Computed values

compound	symmetry	system	method	mean atomic volume [A^3/atom]	expt.
ferroelectric LiNbO3	R3c	-	MS-B86bl	10.9	volume = 10.62 Å³/atom (293 K, diffraction)
ScCuSi	P63/mmc	+1.6% biaxial strain in the (0001) plane	r²SCAN-L	16.2	-